Cs2CdS2 [Ibam], -1.6% biaxial strain in the (010) plane | DFT (PBEsol) (remark: without LO-TO splitting) | top zone-centre optical mode 274 cm^-1
trigonal Te₄As₃PI₄ [P3m1], +2.4% [11̄00] uniaxial strain | r2SCAN+D3(BJ) (remark: without LO-TO splitting) | top zone-centre optical mode 255 cm^-1
tetragonal VTiSi [P4/nmm], +1% [100] uniaxial strain | HSE06 hybrid DFT (remark: without LO-TO splitting) | top zone-centre optical mode 419 cm^-1
tetragonal AgNiBa₂N [P4/mmm] | SevenNet-0 (machine-learned potential) (remark: without LO-TO splitting) | top zone-centre optical mode 719 cm^-1
monoclinic AlB₃PAs₃ [Pm] | PET-OMat-S (machine-learned potential) (remark: without LO-TO splitting) | top zone-centre optical mode 662 cm^-1
monoclinic AgNCO [P2₁/m], (001) plane strained biaxially by +2%, remaining dimensions unchanged | HSE06+D3 (remark: without LO-TO splitting) | top zone-centre optical mode 2296 cm^-1; vs measured: unstrained AgNCO (P21/m): highest zone-centre phonon = 2152 cm⁻¹ (powder, FT-IR absorption)
FeAl [Cmcm] | DFT (PBEsol) (remark: without LO-TO splitting) | top zone-centre optical mode 427 cm^-1
hexagonal RhLaAs [P6₃/mmc] | HSE06 hybrid DFT (remark: without LO-TO splitting) | top zone-centre optical mode 240 cm^-1